Task: estimate the r²SCAN+rVV10 result for NiWN2 [No. 194].
Answer: cell volume per atom 9.5 Å³ per atom

Experiment gives Na3Ca3AlP4 (P63mc) a volume of 23.24 Å³/atom (200 K, diffraction).
Task: estimate the r2SCAN meta-GGA result for Na3Ca3AlP4 [P63mc].
Answer: cell volume per atom 23.2 Å³ per atom

Task: estimate the r2SCAN meta-GGA result for KAuSe [Cmcm].
Answer: r2SCAN-calculated ε_inf 4.85

Q: What does r2SCAN meta-GGA give for HfMnSi [No. 62]?
A: The cell volume per atom is 15.6 Å³ per atom.

Task: estimate the r2SCAN meta-GGA result for Li8Sb2S7 [No. 3].
Answer: D_calc 2.39 g cm⁻³, energy relative to competing phases 71 meV atom⁻¹ and cohesive energy E_c 3.36 eV/atom

Q: What does r²SCAN+rVV10 give for Dy3SnC [Pm-3m]?
A: The E_form is -0.81 eV/atom.

Task: estimate the r²SCAN+U result for Na3Mn2Sb3O12 [P1].
Answer: D_calc 5.06 g cm⁻³ and energy relative to competing phases 28 meV atom⁻¹

Task: estimate the r²SCAN+rVV10 result for TaS4I [No. 10].
Answer: cell volume per atom 27.2 Å³ per atom

Task: estimate the GGA-PBEsol result for Co3PtH [No. 221].
Answer: D_calc 12.82 g cm⁻³ and total density of states (TDOS) at E_F 0.87 per eV per atom

Task: estimate the r²SCAN+rVV10 result for Cs2Be2O3 [No. 42].
Answer: magnetic moment per atom 0.00 μ_B/atom

Q: What does r2SCAN meta-GGA give for In3S5 [No. 5]?
A: The magnetic moment per atom is 0.00 μ_B/atom.

Q: What does r2SCAN meta-GGA give for VRe3C [No. 194]?
A: The D_calc is 16.49 g cm⁻³, the energy relative to competing phases is 76 meV atom⁻¹, the cohesive energy E_c is 7.16 eV/atom and the total density of states (TDOS) at E_F is 0.68 per eV per atom.

Q: What does HSE06 hybrid DFT give for CaBe2As2 [No. 164]?
A: The theoretical VBM–CBM gap is 1.25 eV.

Q: What does r²SCANh give for Li3GaP2 [No. 64]?
A: The E_form is -0.77 eV/atom.

Experiment gives Tm2O3 (Ia-3) a volume of 14.43 Å³/atom (diffraction).
Q: What does HSE06 hybrid DFT give for monoclinic thulia?
A: The cell volume per atom is 12.9 Å³ per atom.

Task: estimate the r2SCAN meta-GGA result for Pb3Bi [No. 221].
Answer: E_form 0.03 eV/atom